{"formula": "tetragonal Mo₂CuAl₅", "sg": "P4/mmm", "xc": "r2SCAN", "volume [Å³/atom]": 14.5}
{"formula": "Ga2Te2S3", "sg": "C2/m", "xc": "r2SCAN+D3(BJ)", "volume [Å³/atom]": 25.8}
{"formula": "α-cristobalite GeO2", "sg": "P41212", "xc": "r2SCAN", "volume [Å³/atom]": 14.7, "experimental value": "GeO2 (P42/mnm): volume = 9.26 Å³/atom (diffraction)"}
{"formula": "YSF", "sg": "Pnma", "xc": "PET-MAD-S 1.6 (machine-learned potential)", "volume [Å³/atom]": 20.5, "experimental value": "YSF (P63/mmc): volume = 19.88 Å³/atom (diffraction)"}